First-principles data

ordered Si0.5Ge0.5 (R-3m, No. 166), (10-10) surface, 6.9 Å thick hydrogen-passivated film | DFT-PBEsol | surface energy γ relative to the bulk crystal and gas-phase H2 0.351 J/m2
ordered AlAs0.2Sb0.8 (Cm, No. 8) | DFT-r2SCAN | ρ 4.118 g/cm^3 | mean nearest-neighbour distance 2.594 Å | length of lattice vector a 14.25 Å | b 4.304 Å | cell length c 10.53 Å | β (conventional cell) 119.6 deg
B20 NiSi, (110) surface, 9.6-Å-thick slab | DFT (LDA) | calculated bandgap 0.00 eV; vs measured: bulk NiSi (Pnma): band gap 0 eV (metallic, no gap)
MoPtNi (Imm2, No. 44) | DFT-PBEsol | length of lattice vector a 2.696 Å | b 3.756 Å | cell length c 7.983 Å
Sn2Ge2TeSe3 (Cm, No. 8) | PET-OMat-S (machine-learned potential) | formation energy from the elements -0.29 eV per atom
beta-Y2Si2O7 (C2/m), neutral Si vacancy, 33-atom cell | DFT-PBEsol | mean radial shift ⟨Δr⟩ of the defect's first neighbours (negative if inward) -0.261 Å | greatest distance moved by any host atom 1.616 Å
B3P2N, sheet | DFT-PBE | ionization potential 4.51 eV
InBP2 (R3m, No. 160) | DFT-r2SCAN | density of states N(E) averaged over approximately EF ± 0.4 eV 0.044 states/eV per atom
Co3ZnSi5 (P3m1, No. 156), neutral Si-on-Zn antisite, 36-atom simulation cell, with respect to the elemental phases | AM05 (remark: doubtful: it includes the strain energy of another functional's geometry) | ΔEf -1.19 eV
K4HgAs2 (R-3m, No. 166) | AM05 | volume per atom 37.8 Å3/atom; vs measured: volume 37.93 Å³/atom (diffraction)
zinc blende AlSb, (110) surface, 13.2-Å-thick slab | PW91 | ionization potential 4.72 eV; vs measured: ionisation energy 5.22 eV ((110) face)
La5Pb3 (P63/mcm, No. 193) | DFT-r2SCAN | length of lattice vector a 9.592 Å | cell length c 7.134 Å
ordered In2Te2.5S0.5 (Cm, No. 8), neutral vacancy on the Te sublattice (site 3 of 3), supercell of 30 atoms | HSE06@PBE | calculated largest eigenvalue gap in the neighborhood of the Fermi level 1.538 eV | calculated HOMO-LUMO energy gap ΔEHL 1.538 eV
alpha-quartz-type BeF2, O-for-F substitution, with 16.7% oxygen | DFT-r2SCAN | length of lattice vector a 4.654 Å | cell length c 5.133 Å | doped-site bond distance d_avg, averaged over the 2 nearest neighbours 1.606 Å
TaTiSi2 (R-3m, No. 166), (11-20) surface, 3.6-Å-thick slab | DFT-PBEsol | density of states N(E) averaged over approximately EF ± 0.2 eV 0.636 states/eV per atom
Hg3SnS4 (Cmmm, No. 65) | SevenNet-0 (machine-learned potential) (remark: doubtful: it relaxed to a cell whose proportions differ from the given one's by over 8%) | formation energy from the elements -0.09 eV per atom
cubic RbBH4 (F-43m, No. 216), (001) surface, 7.0-Å-thick slab | DFT-PBEsol | γ_surf 0.12 J/m2
ordered Mg0.5Cd0.5Te (R3m, No. 160) | DFT-PBE | volume per atom 35.1 Å3/atom
K2Hg2BiSb (P-6m2, No. 187), neutral Bi-on-Sb antisite, 24-atom simulation cell, with respect to the elemental phases | DFT-PBEsol | ΔEf 0.20 eV
rhombohedral Sb (R-3m), (0001) surface, 14.7 Å film | DFT-PBE | electron work function 4.25 eV; vs measured: Sb (R-3m): work function 4.56 eV (approximate, photoelectric threshold)
RbMnTe2 (I-4m2, No. 119) | DFT-PBEsol | volume per atom 33.3 Å3/atom
Na2Li2B2O5 (P1) | DFT-PBE | formation energy from the elements -2.18 eV per atom
ordered W0.5Mo0.5O2 (Cm, No. 8), 2D form, 5 layers thick | r2SCAN+D3(BJ) | electron affinity (EA) 5.50 eV
Ca2Pb3Sn2Sb (P-4m2, No. 115) | DFT-r2SCAN (remark: doubtful: it includes the strain energy of another functional's geometry) | formation energy from the elements -0.37 eV per atom